compound  space group  case  method  remark  result  lab value
Ba2Sc2Sb2P  I4/mmm  -  TASK  -  electronic DOS in a window of about ±0.2 eV centered on the Fermi energy 0.563 states/eV per atom  -
lithium niobate-type zinc metagermanate  -  Ag substitutional on Zn, 1 in 14  r²SCAN0  doubtful  calculated width of the largest electronic gap close to E_F 2.355 eV  -
Ta2WC3  I4/mmm  -  MACE-MPA-0 (machine-learned potential)  -  mean atomic volume 10.9 Å³ per atom  -
Co3CuS8  R-3  Se substituting for S (next to 3 Co and 1 S), 1 in 16  r2SCAN  -  energy of substitution 0.21 eV  -
CuNiSc  No. 107  (110) surface plane, 11.3 Å film  PBEsol+DMFT  -  long-time d-shell moment in the paramagnet (maximum over sites) 0.093 μB; largest instantaneous d-shell magnetic moment 0.993 μB; quasi-particle mass in units of the bare band mass 1.128  -
NpOSe  No. 129  As substitutional on Se, 1 in 8  MS-PBEl  doubtful  electronic DOS in a window of about ±0.4 eV centered on the Fermi energy 0.829 states/eV per atom; spin polarization around the Fermi energy 91.54 %  -
CuSiO3  P21/m  -  B1WC  not the ground state; doubtful  calculated width of the largest electronic gap close to E_F 2.934 eV  CuSiO3 (dehydrated dioptase, R-3): band gap 3.52 eV (powder, 300 K, UV-VIS reflectance)
BaIrGe  P213  Cs substituting for Ba, 1 in 8  HSE06  -  electronic DOS in a window of about ±0.4 eV centered on the Fermi energy 0.480 states/eV per atom  -
moganite (SiO2)  C2/c  Yb substituting for Si (site 2 of 2), 1 in 12  GAM  -  calculated width of the largest electronic gap close to E_F 4.859 eV; calculated energy gap between occupied and unoccupied states 0.000 eV  undoped SiO2 (phase not stated): band gap 8.8 eV
SnBe2SiAs4  No. 82  Bi substitutional on As, 5% Bi  HSE06  -  a 5.496 Å; length of lattice vector c 11.02 Å; mean dopant-site bond length (CN = 4) 2.581 Å; atomic volume change ΔΩ/Ω_0 1.737 %  -
AlKC2O6  No. 148  neutral Al monovacancy, 40-atom cell, from the pure elements  N12  -  energy of formation 12.29 eV  -
Pb2InLiO6  No. 146  neutral In antisite on the Pb site (site 2 of 2), 30-atom cell  r2SCAN  -  mean outward NN displacement Δr around the defect -0.011 Å; max. displacement of host atoms 0.060 Å  -
TiPd2Sn  -  (110) film, about 9 Å thick, with Fe for the outermost Pd  PBEsol  doubtful  E_vac − E_F 4.08 eV  -
CuAg6  No. 148  (11-20) surface plane, 11.2 Å film  MACE-MPA-0 (machine-learned potential)  -  surface formation energy 0.88 J/m^2  -
Ca5Sr4Ba4  No. 87  (100) surface plane, 22.2 Å film  r2SCAN  -  mean nearest-neighbor separation 4.053 Å; geometric slab thickness excluding atomic radii 22.11 Å; closest atom–atom distance 3.737 Å  -
hexagonal zirconium(II) oxide  -  -  r2SCAN  doubtful: the average over energy may be far from the value at the Fermi level itself, and can even change the other way  electronic DOS in a window of about ±0.4 eV centered on the Fermi energy 0.051 states/eV per atom  -